First-principles data

CuInSn (P4/nmm); OFR2; electronic density of states near the Fermi level (within about 0.4 eV): 0.378 states/eV per atom
Zr₄InGeN₂ (P-6m2), (11-20) face, 6.5 Å thick; r2SCAN; workfunction: 3.36 eV
ScAg₈ (I4/mmm); HSEsol; calculated band gap: 0.00 eV
Ru₂CuO₆ (P4₂/mnm); PBEsol; calculated band gap: 0.00 eV
MgCd₃S₄ (P3m1), Cu atom occupying a Mg lattice site (CuMg), 1/4 substitution; SevenNet-0 (machine-learned potential); substitution energy E_sub: 2.98 eV
SrNbNO₂ (Ima2), Ge atom occupying a N lattice site (GeN), 1/6 substitution; r2SCAN; substitution energy E_sub: 5.58 eV
TaNbNi₂Si₂ (Pmn2₁); r2SCAN; volume: 13.3 A^3/atom
DyAgSb₂ (P4/nmm); PBEsol; volume: 23.4 A^3/atom; vs experiment: volume = 23.78 Å³/atom (diffraction)
PtNi6Zn2 (C2/m); PBEsol; polycrystalline longitudinal sound velocity: 5.329 km/s; S-wave velocity of the polycrystalline material: 2.652 km/s; Debye characteristic temperature from elastic data: 393.2 K
Mg₃SnSe₄ (I-42m), (100) face, 12.3 Å thick; PBEsol; IP: 5.33 eV
HfCoGe (Pnma), (001) surface, 10.7 Å film; HISS; electronic density of states near the Fermi level (within about 0.2 eV): 0.546 states/eV per atom
InSbTe3 (Pnma), sheet, 4 layers; r2SCAN+D3(BJ); calculated band gap: 0.67 eV
Sc₄BBr₃Cl₂ (C2/m), (010) face, 3.6 Å thick; r2SCAN; IP: 3.11 eV
TaRuRhGa (I-4m2), (100) face, 8.2 Å thick; PET-OMAD-S (machine-learned potential); surface energy: 2.31 J m⁻²
LaAl (Cmcm), Cd atom occupying an Al lattice site (CdAl) (10-fold site), 1/16 substitution; r2SCAN (remark: doubtful); substitution energy E_sub: 0.36 eV
CoPd₅Cu₆Sn₄ (Fmmm); HISS; electronic density of states near the Fermi level (within about 0.4 eV): 0.277 states/eV per atom; spin polarization ratio near the Fermi energy: 1.87 %; largest on-site spin moment: 1.943 μB
Ti₂CuH₂ (I4/mmm), (100) face, 6.2 Å thick; HSEsol (remark: doubtful: it includes the strain energy of another functional's geometry); surface energy: 2.00 J m⁻²
zinc gallium oxide (ZnGa₂O₄) (Imma), Mg atom occupying a Zn lattice site (MgZn), 1/4 substitution; LDA (remark: doubtful: it includes the strain energy of another functional's geometry); substitution energy E_sub: -2.94 eV
Zn₂SnGeS₆ (R3); PET-MAD-S 1.6+D3(BJ) (machine-learned potential); volume: 19.9 A^3/atom
PtTe (R-3m), Ge atom occupying a Te lattice site (GeTe), 1/14 substitution; rVV10; electronic density of states near the Fermi level (within about 0.4 eV): 0.493 states/eV per atom
Ga₇P₃As₂Sb₂ (P1), neutral Sb vacancy (VSb) (site 1 of 2), pure-element reservoirs, 28-atom supercell; SevenNet-l3i5 (machine-learned potential); formation energy: 1.93 eV
MgBeZn2O4 (I-42m), (100) surface, 11.0 Å film; BEEF-vdW; E_vac − E_CBM: 5.64 eV
Pd₂AuBi₄ (R-3m); PBEsol; lowest optical phonon frequency at Γ (imaginary shown as negative): 45.88 cm⁻¹
CmO2 (Fm-3m), (110) surface, 9.5 Å film; HSE06 (remark: doubtful: it includes the strain energy of another functional's geometry); surface energy: 0.95 J m⁻²
CuGa₃AsPTe₂ (I2₁2₁2₁); PBEsol; volume: 24.0 A^3/atom
ScNbO4 (C2/m), (100) surface, 12.3 Å film; r2SCAN+D3(BJ); surface energy: 1.24 J m⁻²
Hf2TaSe4Te2 (P3m1), neutral Se vacancy (site 3 of 4), 36-atom cell; SCAN+rVV10; electronic density of states near the Fermi level (within about 0.4 eV): 0.394 states/eV per atom
Ti₃MoIr (Cmcm), (001) face, 8.8 Å thick; PBEsol; electronic density of states near the Fermi level (within about 0.2 eV): 0.883 states/eV per atom
NaO (C2/m); r2SCANh; calculated band gap: 3.70 eV
SrLaAuGe (F-43m), Si atom occupying a Ge lattice site (SiGe), 1/8 substitution; PBEsol; electronic density of states near the Fermi level (within about 0.4 eV): 0.351 states/eV per atom
CsClF₆ (R-3); HSE06; volume: 18.6 A^3/atom
WCr (P4/nmm), (001) face, 18.0 Å thick; HSE06; workfunction: 4.35 eV